| compound | space group | case | method | remark | result | expt. |
|---|---|---|---|---|---|---|
| rock-salt TlCl | Fm-3m | - | AM05 | - | CBM effective mass 0.33 m₀ | TlCl (phase not stated): electron mass 0.551 m_e (polaron mass, at 5 K or lower, cyclotron resonance) |
| gamma-Si3N4 | Fd-3m | - | PBEsol | - | average volume per atom 8.4 Å³ per atom | Si3N4 (P63/m): volume 10.39 Å³/atom (150 K, diffraction) |
| La2Sc2FeRh | Pnma | - | PBE | - | lattice parameter along the a axis 7.176 Å; cell parameter along the b axis 4.554 Å; c-axis lattice parameter 17.13 Å | - |
| InGa2P2As | P3m1 | - | PET-MAD-S 1.6 (machine-learned potential) | - | modulus of rigidity (Hill average) 38.53 GPa; VRH Young's modulus 97.24 GPa; elastic constant C11 122.1 GPa; elastic constant C12 40.39 GPa; elastic constant C13 35.24 GPa; elastic constant C33 147.7 GPa | - |
| Be12Hf | I4/mmm | - | MS2 | - | average DOS within approximately ±0.4 eV of the Fermi level 0.189 states/eV per atom | - |
| CaAu5 | F-43m | -3% biaxial strain in the (111) plane | PBEsol | - | lattice parameter along the a axis 7.648 Å; mass density 15.25 g/cc; nearest-neighbor distance averaged over all atoms 2.817 Å; minimum first-shell coordination distance d_min of Au 2.643 Å; longest Au bond length in the first coordination shell 3.438 Å; strain perpendicular to the (111) plane 3.091 % | unstrained CaAu5 (F-43m): a = 7.747 Å (powder) |
| TaCuAl10 | R-3 | under uniaxial strain of +1% in the [0001] direction | PBEsol | - | computed band gap E_g 0.00 eV | - |
| YInGa2O6 | R32 | - | PBEsol | - | enthalpy of formation -2.24 eV atom⁻¹ | - |
| BaSrZr2O6 | Pmm2 | under uniaxial strain of -3% in the [001] direction | LDA | doubtful | directional harmonic mean hole mass ⟨1/m_h*⟩⁻¹ 1.201 m₀ | - |
| TiMnPb2Si2 | C2/m | - | PBEsol | - | enthalpy of formation 0.19 eV atom⁻¹ | - |
| ordered Zr0.75Ti0.25O2 | Amm2 | under uniaxial strain of -1% in the [100] direction | optB88-vdW | doubtful | directional harmonic mean hole mass ⟨1/m_h*⟩⁻¹ 1.788 m₀ | - |
| ZnIn2Se4 | I-4 | +2% equibiaxial strain in (001) | PBE | - | average volume per atom 28.9 Å³ per atom | unstrained ZnIn2Se4 (I-4): volume 26.60 Å³/atom (diffraction) |
| InSbSeTe2 | Cm | - | PBEsol | - | average volume per atom 29.8 Å³ per atom | - |
| W3MoIr2Cu2 | Pm | -1.5% equibiaxial strain in (010) | r2SCAN | - | average DOS within approximately ±0.2 eV of the Fermi level 0.648 states/eV per atom; energy difference ΔE with respect to the unstrained lattice 12.37 meV per atom; half-trace of the in-plane stress tensor (compression negative) -9.302 GPa | - |
| ordered Ge0.25Si0.75O2 | R3m | - | PBE+D3(BJ) | - | computed band gap E_g 4.76 eV | - |
| LiCuCl2 | Pmn2_1 | - | HSEsol | - | computed band gap E_g 3.38 eV | - |